Simulation summary

Compound, Symmetry, System, Method, Remark, Result, lab value
trigonal Zr2SSeTe2, "P3m1, No. 156", "substitutional As impurity at the Te site (site 1 of 2), 1 out of 8", PBE+D3(BJ), -, a 3.767 Å; cell parameter along the c axis 12.84 Å; mean dopant-site bond length (CN = 3) 2.621 Å; relative variation of the volume per atom 0.514 %, -
tetragonal ZnLiPS4, "I-4, No. 82", "substitutional Si impurity at the P site, 1 out of 5", HSE06, -, calculated largest gap near EF 3.699 eV; calculated E_gap (HOMO-LUMO) 0.179 eV; net spin magnetisation per cell 1 μB; maximum local spin moment 0.127 μB, "undoped ZnLiPS4 (I-4): band gap 3.38 eV (powder, optical gap)"
CuPt-ordered Ga2PAs, "R3m, No. 160", -, LDA, doubtful: it includes the strain energy of another functional's geometry, enthalpy of formation -0.4 eV per atom, -
tetragonal Ti2N(001), "I41/amd, No. 141", 10.9 Å thick, RPBE, -, DOS near EF (about ±0.2 eV) 0.582 states/eV per atom, -
monoclinic In5Ag2(100), "C2/m, No. 12", 10.0 Å thick, LDA, "doubtful: the cells may differ in a second way, such as a distortion that only some of them made, so their differences needn't come from the stated change", DOS near EF (about ±0.2 eV) 0.434 states/eV per atom, -
rhombohedral Hg2PBr(11-20), "R3m, No. 160", 4.3 Å thick, PBEsol, -, VBM depth below vacuum 5.8 eV, -
rhombohedral Ca2N, "R-3m, No. 166", "substitutional C impurity at the N site, with 14.3% carbon", PBEsol, -, a 3.595 Å; cell parameter along the c axis 19.19 Å; mean dopant-site bond length (CN = 6) 2.455 Å; relative variation of the volume per atom 2.895 %, -
orthorhombic TlYGe, "Cmcm, No. 63", -, PBE, -, enthalpy of formation -0.4 eV per atom, -
tetragonal Al6WTi, "P4/mmm, No. 123", "substitutional Hf impurity at the Ti site, 1 out of 4", r2SCAN, doubtful: it includes the strain energy of another functional's geometry, energy of substitution 0.3 eV, -
Zr2TiPtSi4, Pm, "neutral Zr vacancy (14-fold site), 32-atom cell", r2SCAN, -, mean radial displacement of the defect's first coordination shell (positive outward) -0.033 Å; largest displacement of a host atom 0.442 Å, -
monoclinic SnSi4GeC4, "Cm, No. 8", -, LDA, doubtful: it includes the strain energy of another functional's geometry, enthalpy of formation 0.2 eV per atom, -
orthorhombic Cd3SSe2(001), "Immm, No. 71", 17.7 Å thick, HSE06, -, calculated VBM–CBM gap 0.2 eV, -
tetragonal ZnBiHf(110), "P4/mmm, No. 123", 9.1 Å thick, PBEsol, "doubtful: the cells may differ in a second way, such as a distortion that only some of them made, so their differences needn't come from the stated change", DOS near EF (about ±0.2 eV) 0.561 states/eV per atom, -
cubic AlNiMnSi, "F-43m, No. 216", -, PBE, -, atomic volume 11 Å3/atom, -
rhombohedral Zn2Cd3S3Se2(11-20), "R3m, No. 160", 6.1 Å thick, r2SCAN, -, calculated VBM–CBM gap 2.2 eV, -
trigonal AlTlPAs, "P3m1, No. 156", -, PBE, -, atomic volume 26 Å3/atom, -